r²SCAN0 predicts that MnNa₂Ge₂Se₆ (space group I4/mcm) (at the r2SCAN+rVV10 geometry) has a calculated band-gap energy of 3.25 eV. Measurements on MnNa2Ge2Se6 (I4/mcm) find an optical gap of 1.93 eV (an indirect gap, at an unstated temperature, by UV-vis-NIR spectroscopy).
G0W0@r²SCAN predicts that antifluorite dipotassium telluride (at the r2SCAN+rVV10 geometry) has a calculated band-gap energy of 4.03 eV.
G0W0@PBE gives rock-salt potassium iodide (at the r2SCAN+rVV10 geometry) a calculated band-gap energy of 6.25 eV. Experimentally, it has a band gap of 6.2 eV (B1 (NaCl-type)).
HSE06 predicts that KYTe₂O₆ (space group Pnma) has a calculated band-gap energy of 4.42 eV.